DFT results

We ran PET-OMat-S (machine-learned potential) on HfZr2VN4 [P3m1] and found that its incompressibility is 245 GPa.

We ran PBEsol on trigonal Ni$_{3}$Ti$_{2}$ZrSi$_{3}$ [#156] (under biaxial strain of +1.5% in the (0001) plane) (remark: doubtful) and found that its direction-averaged optical dielectric constant is 21.28 and its mean long-wavelength refractive index is 4.613.

When tetragonal NiMo [#129] (in the unit cell of TaNi) is calculated with r2SCAN, the DOS within ~0.2 eV of E$_{F}$ is 1.385 states/eV per atom and the mean carrier speed at the Fermi energy is 2.098 10⁵ m/s.

We ran PBEsol on monoclinic AlLaSeS [#6] (remark: without LO-TO splitting) and found that its highest phonon wavenumber at q = 0 (without LO–TO splitting) is 317 1/cm.

We ran MS0 on BeHgZnSe3 [Imm2] and found that its direction-averaged hole mass m$_{h}$ (harmonic mean) is 0.251 m_e.

We ran PBEsol on triclinic ordered YInSe$_{0.5}$S$_{2.5}$ [#1] and found that its Voigt–Reuss–Hill shear modulus is 19.07 GPa, its Hill-averaged Young's modulus is 52.48 GPa, its highest Γ-point phonon frequency of the simulation cell is 315.4 1/cm, its E$_{mix}$ (ref. YInSe$_{3}$ and YInS$_{3}$, both R3c) is 2.908 meV/atom, its polycrystalline Poisson's ratio ν (Hill average) is 0.376 and its longitudinal sound speed in the polycrystalline material is 4.631 km/s.

We ran PBEsol on TaAg3 [P-6m2] (remark: doubtful) and found that its bulk resistivity × MFP, c direction is 24.93 10⁻¹⁶ Ω m².

When tetragonal Ni$_{2}$Ta$_{2}$Y [#139] is calculated with r2SCAN, the softest optical mode frequency at q = 0 (negative if unstable) is 42.95 1/cm.

When rock salt zinc telluride [#225] is calculated with r2SCAN, the DOS within ~0.2 eV of E$_{F}$ is 0.463 states/eV per atom.

When TaTiNbAu [P4mm] is calculated with HSE06, the formation energy from the elements is -0.14 eV atom⁻¹.

When trigonal PtPdSr$_{2}$O$_{6}$ [#149] is calculated with LDA, the conduction-band effective mass is 1.63 m_e.

We ran mBJ on monoclinic ordered Sc$_{0.25}$In$_{0.5}$Al$_{0.25}$N [#12] and found that its conduction-band effective mass is 0.24 m_e.

We ran PBEsol on D019 SnFe$_{3}$ ([11$\bar{2}$0]–[0001] shear strain: +3.6%) and found that its total magnetic moment per atom is 1.64 μB per atom. Measurements on SnFe3 (P63/mmc) find a net moment of 1.7 μB/atom (at 2 K, by SQUID magnetometry, on a single crystal).

We ran HSE06 on V4ZnC2Sb [P-6m2] (remark: doubtful: it includes the strain energy of another functional's geometry) and found that its formation energy from the elements is -0.37 eV atom⁻¹.

We ran HSE06 on Mg7S2Se2Te3 [C2/m] and found that its calculated minimum vertical band gap is 1.412 eV.

We ran PET-OMat-S (machine-learned potential) on tetragonal ordered Sr$_{0.5}$Ca$_{1.5}$Zn [#99] and found that its Voigt–Reuss–Hill shear modulus is 14.29 GPa, its Hill-averaged Young's modulus is 35.18 GPa, its elastic stiffness constant C$_{11}$ is 43.45 GPa, its elastic stiffness constant C$_{12}$ is 10.13 GPa, its elastic stiffness constant C$_{13}$ is 14.17 GPa and its elastic stiffness constant C$_{33}$ is 32.75 GPa.

We ran HSE06 on orthorhombic iron diarsenide [#58] and found that its calculated VBM–CBM gap is 1.32 eV. Experiment gives it a band gap of 0.22 eV.

We ran PBEsol on orthorhombic ordered GaP$_{0.6}$As$_{0.4}$ [#44] and found that its atomic volume is 21.1 Å³ per atom.

When tetragonal Rb4OBrI [I4mm, no. 107] is calculated with r2SCAN+D3(BJ)-ATM, the formation energy from the elements is -1.66 eV atom⁻¹.

When orthorhombic HZnOF [#62] is calculated with r2SCAN, the atomic volume is 9.3 Å³ per atom. Experimentally, it has a volume of 9.38 Å³/atom (diffraction).

We ran r2SCAN+D3(BJ) on trigonal HfSSe [#156] (under biaxial strain of -2.4% in the (0001) plane) (remark: without LO-TO splitting) and found that its highest phonon wavenumber at q = 0 (without LO–TO splitting) is 338 1/cm.

We ran SOGGA on orthorhombic MoTiGe$_{2}$Si$_{2}$ [#38] (+1% uniaxial strain parallel to [001]) and found that its DOS within ~0.2 eV of E$_{F}$ is 0.416 states/eV per atom, its E(ε) − E(0) is 1.364 meV/atom and its tension-positive uniaxial stress is 3.205 GPa.

We ran r2SCAN on ZrPt2Ge3 [Pm] (remark: doubtful: two programs disagree under PBEsol) and found that its unit-cell edge length a is 4.609 angstrom, its c is 6.105 angstrom and its conventional-cell β is 91.79 °.

When BaCaLaNbO6 [I-4] is calculated with HSE06+BSE (remark: doubtful), the lowest direct exciton binding energy is 0.856 eV, the lowest dipole-allowed exciton energy is 4.474 eV and the 589 nm refractive index with excitonic contributions included is 2.230.

When monoclinic Co$_{6}$VMnSi$_{4}$ [#12] is calculated with r2SCAN, the DOS within ~0.4 eV of E$_{F}$ is 0.298 states/eV per atom, the spin polarisation in the vicinity of the Fermi level is 90.55 % and the largest local magnetic moment (spin contribution) is 3.410 μB.

We ran MN12-SX on CdPbF6 [R-3] and found that its calculated minimum vertical band gap is 4.243 eV.

When InAlO3 [P21/m] is calculated with MACE-MPA-0 (machine-learned potential), the incompressibility is 128 GPa.

We ran HSE06 on tetragonal CdCuAgSiTe$_{4}$ [#82] (under biaxial strain of -1% in the (110) plane) and found that its calculated minimum vertical band gap is 1.132 eV, its E(ε) − E(0) is 1.540 meV/atom and its direction-averaged in-plane stress σ$_{ip}$ (positive for tension) is -0.827 GPa.

We ran PET-OMat-S (machine-learned potential) on monoclinic ScGe$_{2}$SbSe$_{2}$S$_{3}$ [#8] and found that its atomic volume is 24.6 Å³ per atom.

We ran rev-vdW-DF2 on tetragonal Al$_{2}$MgSe$_{4}$ [#111] and found that its Voigt–Reuss–Hill shear modulus is 20.39 GPa, its Hill-averaged Young's modulus is 52.61 GPa, its elastic stiffness constant C$_{11}$ is 62.18 GPa, its elastic stiffness constant C$_{12}$ is 45.20 GPa and its elastic stiffness constant C$_{13}$ is 28.20 GPa.

We ran PBEsol on Si5C [Cm] and found that its DOS within ~0.4 eV of E$_{F}$ is 0.144 states/eV per atom.

We ran LDA on trigonal GaIn$_{5}$As$_{3}$Sb$_{3}$ [#156] (remark: doubtful: it includes the strain energy of another functional's geometry) and found that its formation energy from the elements is -0.10 eV atom⁻¹.